zinc-blende CdSe (space group F-43m), -1.5% biaxial strain in the (111) plane
functional: PBE+D3(BJ)
strain energy per atom: 3.277 meV per atom
direction-averaged in-plane stress σ_ip (positive for tension): -1.204 GPa

Co5Pd (space group R32), -3% uniaxial strain along [1-100]
functional: SCAN
net magnetic moment μ: 1.6 μ_B/atom

PbSi2Ge3 (space group No. 21), under biaxial strain of +3% in the (010) plane
functional: PBE
lattice constant a: 6.013 Å
cell length b: 17.10 Å
c lattice constant: 6.067 Å
D_calc: 5.123 g cm⁻³
average nearest-neighbor distance: 2.525 Å
shortest Pb–X distance (X in the first shell): 2.724 Å

Y2Mn12P7 (space group No. 174)
functional: PBE
net magnetic moment μ: 0.8 μ_B/atom

Pb3Sn2ZnS6 (space group P4mm)
functional: LDA
harmonic mean of the directional hole effective masses: 0.149 m_e

TiCo2Ta (space group No. 123), +2.4% [001]/[110] shear strain
functional: PBEsol
net magnetic moment μ: 0.0 μ_B/atom

β-NbNO, biaxially strained by +3% in the (001) plane, cell otherwise fixed
functional: PBEsol
remark: doubtful
harmonic mean of the directional hole effective masses: 1.145 m_e

Ba2Pt5Pd5 (space group Cmmm)
functional: PET-OMat-S (machine-learned potential)
shear modulus (VRH average): 52.62 GPa
Hill Young's modulus E_H: 138.2 GPa

GeBi2Te4, freestanding sheet, ε_biax = +1% in plane
functional: HSE06@PBE
conduction band minimum below the vacuum level: 4.1 eV

HfZrSi2O8 (space group No. 21)
functional: PET-OMAD-S (machine-learned potential)
lowest ω_opt(Γ) (< 0 if imaginary): 102.7 cm⁻¹

HfZrN2O (space group No. 8), under biaxial strain of +1.5% in the (010) plane
functional: PBEsol
remark: doubtful: the k-points may have missed a band edge, or a crossing of bands
conduction-band effective mass: 1.82 m_e

NdMn2Si2 (space group I4/mmm), +0.75% uniaxial strain along [110]
functional: PBEsol
electronic DOS in a window of about ±0.2 eV centered on the Fermi energy: 1.564 states/eV per atom
spin polarisation near the Fermi level: 54.57 %
largest on-site spin moment: 2.860 Bohr magnetons
strain energy per atom: 0.476 meV per atom
uniaxial stress (+ tensile, − compressive): 1.515 GPa
measured: unstrained NdMn2Si2 (I4/mmm): ordered moment = 2.83 μB (for Nd, 1.6 K, neutron diffraction)

In6PAs4Sb (space group No. 146), -0.5% strain applied along the [1-100] axis
functional: MACE-MPA-0 (machine-learned potential)
strain energy per atom: 0.131 meV per atom
uniaxial stress (+ tensile, − compressive): -0.279 GPa

CoNiGeSi (space group P21), -1% biaxial strain in the (100) plane
functional: PW91
DOS at the Fermi level: 0.480 states/eV per atom

Sc3Al2N5 (space group No. 139)
functional: PET-OMAD-S (machine-learned potential)
average volume per atom: 10 Å3/atom

MgHgSe2 (space group No. 6)
functional: PET-OMat-S+D3(BJ) (machine-learned potential)
average volume per atom: 28 Å3/atom

SnWO5 (space group No. 31)
functional: PBE
E_form: -1.8 eV atom⁻¹

Ir2Cu3Al3 (space group No. 12)
functional: r2SCAN
electronic DOS in a window of about ±0.2 eV centered on the Fermi energy: 0.274 states/eV per atom

B2 ruthenium aluminide (space group No. 221), lattice parameters set to RuGa values
functional: rev-vdW-DF2
c44: 113.7 GPa
isotropic Poisson ratio (VRH): 0.272
polycrystalline P-wave velocity: 6.411 km s⁻¹
polycrystalline transverse sound velocity: 3.589 km s⁻¹
elastic-constant Debye temperature T_D: 494.9 K
measured: unstrained RuAl (Pm-3m): Poisson's ratio = 0.28 (polycrystal, experimental column of Table 8)

MgSnO2 (space group No. 74)
functional: r²SCAN+D3(BJ)
average volume per atom: 16 Å3/atom

KNaZn2F6 (space group Fm-3m), -1.5% uniaxial strain along [001]
functional: PW91
conduction-band effective mass: 0.46 m_e

Fe2Co4PbSi (space group No. 166), biaxially strained by +1% in the (0001) plane, cell otherwise fixed
functional: PBEsol
electronic DOS in a window of about ±0.2 eV centered on the Fermi energy: 0.678 states/eV per atom
spin polarisation near the Fermi level: -29.23 %
largest on-site spin moment: 2.761 Bohr magnetons

Ag2PdPbO4 (space group I-4m2)
functional: LAK
electronic DOS in a window of about ±0.2 eV centered on the Fermi energy: 0.369 states/eV per atom

WMoS4, freestanding sheet, ε_biax = -0.5% in plane
functional: PBE
average nearest-neighbor distance: 2.411 Å
separation of the outermost nuclei along the surface normal: 3.146 Å
shortest S–X distance (X in the first shell): 2.408 Å
maximum first-shell bond length around sulfur: 2.417 Å